Task: estimate the PET-OMAD-S (machine-learned potential) result for a Na-on-Hf substitution in V₄ZrHf (space group F-43m, cubic) (1 in 4).
Answer: substitution energy E_sub 2.80 eV

Task: estimate the HSE03 result for the (10-10) surface of Ga₃FeMg₂ (space group P6₃/mmc, hexagonal) (13.5 Å film) (remark: doubtful: it includes the strain energy of another functional's geometry).
Answer: surface energy σ 0.64 J/m²

Q: What does PBEsol give for Cd₃Gd (space group P6₃/mmc, hexagonal)?
A: The atomic volume is 22.8 Å3/atom.

Task: estimate the TPSS result for the (100) surface of B₂NP (space group P-4m2, tetragonal) (7.2 Å film) (remark: doubtful: it includes the strain energy of another functional's geometry).
Answer: surface energy σ 1.25 J/m²

Q: What does PBEsol give for a neutral Al monovacancy (site 2 of 2) in low cordierite Al₄Mg₂Si₅O₁₈ (58-atom cell)?
A: The net spin magnetisation per cell is 3 μB and the max. atomic spin moment ms is 0.654 μB.

Q: What does r2SCAN give for the (110) surface of SrMoF6 (space group I4/m) (13.0 Å film)?
A: The max. atomic spin moment ms is 1.864 μB.

Task: estimate the mBEEF result for the (010) surface of MnB₄ (space group Pnnm, orthorhombic) (13.3 Å film) (remark: doubtful: it includes the strain energy of another functional's geometry).
Answer: surface energy σ 4.12 J/m²

Task: estimate the r2SCAN result for the (110) surface of Al₃CuAg (space group I4mm, tetragonal) (11.9 Å film).
Answer: surface energy σ 1.21 J/m²

Q: What does PBEsol give for a film, in (10-11) orientation, of Ni₂PtCo₂ (about 9 Å thick (on the ordered crystal's own axes), with Pd for the outermost Co)?
A: The work function Φ is 5.05 eV.

Q: What does OFR2 give for Sc₄SiGe₃O₁₄ (space group R-3m, rhombohedral)?
A: The median of the optical transition energies is 8.176 eV.

Task: estimate the HSE06 result for the (100) surface of AgYSrSe₃ (space group P2₁/m, monoclinic) (8.0 Å film).
Answer: calculated min. direct gap 2.203 eV

Q: What does rMS-RPBEl give for the (110) surface of Cu₈Ir (space group I4/mmm, tetragonal) (10.8 Å film)?
A: The calculated energy band gap is 0.00 eV.

Task: estimate the HSEsol result for the (100) surface of MnKF₃ (space group P2₁/m, monoclinic) (8.8 Å film) (remark: not the ground state).
Answer: max. atomic spin moment ms 4.437 μB

Task: estimate the CAM-B3LYP result for Cd8S7Se (space group Pmm2).
Answer: calculated max. energy gap near EF 4.492 eV and calculated energy separation between the highest filled and lowest empty states 4.492 eV

Task: estimate the r2SCAN+rVV10 result for Sn substituting for Bi in LaBiAl2O6 (space group R3) (1 in 4).
Answer: substitution energy E_sub 0.71 eV

Task: estimate the r2SCAN result for a neutral O interstitial in Ga7P3AsSb3 (space group Cm) (42-atom cell, from the pure elements).
Answer: ΔEf -2.10 eV

Q: What does PBEsol give for the (100) surface of CrPd8 (space group I4/mmm) (16.4 Å film) (remark: not the ground state)?
A: The surface energy σ is 2.06 J/m².

Task: estimate the HSE06 result for V₂ScK₃O₈ (space group P-3m1, trigonal).
Answer: calculated max. energy gap near EF 4.719 eV and calculated energy separation between the highest filled and lowest empty states 4.719 eV

Task: estimate the PBEsol result for a neutral S vacancy (site 3 of 3) in Y8P3S4 (space group C2/m) (30-atom cell, from the pure elements).
Answer: ΔEf 4.67 eV

Task: estimate the HSE06 result for VTaHfC₂ (space group R3m, rhombohedral).
Answer: calculated energy band gap 0.00 eV

Task: estimate the PBEsol result for SrCa2In2Ge (space group Cmcm).
Answer: atomic volume 29.4 Å3/atom

Q: What does HSE06 give for a Sb-on-Ga substitution in rhombohedral perovskite GaLaO₃ (1 in 6)?
A: The calculated max. energy gap near EF is 2.964 eV and the calculated energy separation between the highest filled and lowest empty states is 2.964 eV.
In experiments on undoped GaLaO3 (Pnma), the band gap is 4.4 eV.

Q: What does PBEsol give for Sn substituting for Fe in Fe2Al3Si (space group Fd-3m) (1 in 8)?
A: The substitution energy E_sub is 3.60 eV.

Task: estimate the LDA result for neutral interstitial Cu in ScY₂N₃ (space group Cmc2₁, orthorhombic) (36-atom cell, from the pure elements) (remark: doubtful: it includes the strain energy of another functional's geometry).
Answer: ΔEf 2.39 eV